Simulation summary

Na3VO4 in I-42m, no spin
functional: r2SCAN meta-GGA
formation energy: -2.29 eV per atom
experimental value: Na3VO4 (phase not stated): formation enthalpy -420 kcal/mol (298 K)

La₂Ni₃Zn₁₄ in R3̄m, No. 166
functional: r2SCAN meta-GGA
volume: 15.5 Å³ per atom

Ba₂CdTe₃ in Pnma, No. 62
functional: r2SCAN meta-GGA
formation energy: -1.59 eV per atom

3R-molybdenum(IV) telluride
functional: r2SCAN+D4
volume: 26.0 Å³ per atom
experimental value: MoTe2 (P63/mmc): volume 24.96 Å³/atom (diffraction)

Ba₂Ga₆Se₁₁ in P1, No. 1
functional: r2SCAN+rVV10
volume: 26.5 Å³ per atom

MnRh2N in I4/mmm
functional: DFT (PBE)
largest atomic moment: 2.39 μB
magnetisation: 0.55 T
size of the spin polarisation at Fermi level: 17 %
lead of parallel spins over the best other order: 16 meV per magnetic atom

Li₅Ti₄Ni₅Al₆ in I4̄m2, No. 119
functional: DFT (PBE)
density: 4.33 g/cm³
energy above competing phases: 10 meV/atom
cohesive energy: 4.13 eV/atom
states at Fermi level: 0.14 per eV per atom

CeNp₃O₈ in Cmmm, No. 65
functional: r2SCAN meta-GGA
computed least direct gap: 0.45 eV

K₂Be₂O₃ in P2₁/c, No. 14
functional: r2SCAN meta-GGA
formation energy: -2.25 eV per atom

La2GaGe2 in Cmcm
functional: DFT-LDA
density: 6.99 g/cm³
states at Fermi level: 0.70 per eV per atom

BaPdPb₃ in I4mm, No. 107
functional: r2SCAN meta-GGA
formation energy: -0.56 eV per atom

K2AgFeI6 in P21/c
functional: HSE06 hybrid DFT
band gap by HSE06: 1.34 eV

Sc₂NiGe in Pnma, No. 62
functional: DFT (PBE)
formation energy: -0.67 eV per atom

FeAu(CN)₃ in P2₁/m, No. 11
functional: r2SCAN meta-GGA
largest atomic moment: 3.31 μB
magnetisation: 0.00 T
lead of parallel spins over the best other order: -53 meV per magnetic atom

orthorhombic magnesium silicon nitride in Pna2₁, No. 33
functional: r2SCAN meta-GGA
computed least direct gap: 5.18 eV
experimental value: MgSiN2 (Pna21): smallest direct gap 6.35 eV (film, optical transmittance)

Ba₂AuBi in Fm3̄m, No. 225
functional: r2SCAN meta-GGA
density: 7.76 g/cm³
energy above competing phases: 26 meV/atom
cohesive energy: 3.48 eV/atom

TiICl2 in C2/m
functional: r2SCAN+U+rVV10
remark: the magnetic order is undecided
largest atomic moment: 0.84 μB
magnetisation: 0.10 T

Li₂VCl₄ in Cmmm, No. 65
functional: DFT (PBE)
largest atomic moment: 2.38 μB
magnetisation: 0.00 T
lead of parallel spins over the best other order: -36 meV per magnetic atom

RuTeSe in Pmn2₁, No. 31
functional: r2SCAN meta-GGA
computed band gap: 0.72 eV

Li₃OsO₄ in C2/c, No. 15
functional: r2SCAN meta-GGA
volume: 9.0 Å³ per atom

NaAgSnSe2 in P-3m1
functional: HSEsol
largest atomic moment: 0.15 μB
magnetisation: 0.02 T

Co₃ScSnO₈ in R3̄m, No. 166, without spin polarization
functional: r2SCAN+U
volume: 11.0 Å³ per atom

Pb₇Fe₇F₃₄ in P1̄, No. 2
functional: r2SCAN+U
remark: the magnetic order is undecided
magnetic moment: 0.12 μB per atom

Cu5Co2O7 in C2/m
functional: r2SCAN+U
magnetic moment: 0.00 μB per atom